First-principles data

(010) Li$_{2}$CrO$_{3}$ surface (#9), 8.4 Å thin film by PET-OMat-S (machine-learned potential) => surface energy 0.83 J/m²
(001) cubic ruthenium ditelluride surface, 6.4 Å thin film by PBEsol => theoretical band gap 0.32 eV [lab value: bulk RuTe2 (Pa-3): band gap 0.39 eV (single crystal, optical absorption)]
GaAlN$_{2}$ (#8), $\mathrm{P_{N}}$ center (site 2 of 6), 1/12 substitution by PBEsol+D3 (remark: doubtful: it includes the strain energy of another functional's geometry) => ΔE$_{sub}$ 3.60 eV
(010) In$_{4}$P$_{2}$AsSb surface (#8), 8.6 Å thin film by PBE => conduction band minimum below the vacuum level 3.72 eV
GeSb$_{2}$SeTe$_{3}$ (#160), 2D slab, layer count 2 by rev-vdW-DF2 (remark: doubtful) => vacuum work function 5.90 eV
α-tin monosulfide, 2D slab, 1-layer by HSE06@PBE => conduction band minimum below the vacuum level 2.90 eV [lab value: SnS (Pnma): electron affinity 3.65 eV (single crystal, 300 K, XPS and IPES)]
(110) rock-salt sodium chloride surface, 4.0 Å thin film by PBE+D3 => ionization potential 6.56 eV [lab value: NaCl (Fm-3m): ionisation energy 8.54 eV (photoelectric threshold)]
(110) L10 NiFe surface (#123), 8.7 Å thin film by LDA => magnetic moment per atom 1.62 μB per atom
AuBe5-type LuCu$_{5}$, $\mathrm{V_{Lu}}$ (q = 0) center, cell size N$_{atoms}$ = 24 by r2SCAN => mean outward relaxation of the nearest neighbours around the defect -0.036 Å, largest displacement of a host atom 0.041 Å
In$_{2}$AlGaSSe$_{3}$ (#156) by PBE+D3(BJ) => unit-cell edge length a 3.832 Å, c 16.39 Å
copper cobalt sulfide (#141), $\mathrm{Ga_{Cu}}$ center, 1/4 substitution by r2SCAN => electronic DOS in a window of about ±0.4 eV centered on the Fermi energy 0.283 states/eV per atom
6H-silicon carbide (#186), $\mathrm{Al_{Si}}$ center (site 1 of 3), 1/24 substitution by PBEsol => unit-cell edge length a 3.084 Å, c 15.18 Å, doped-site bond distance d$_{avg}$, averaged over the 4 nearest neighbours 1.977 Å, change in average atomic volume 0.670 %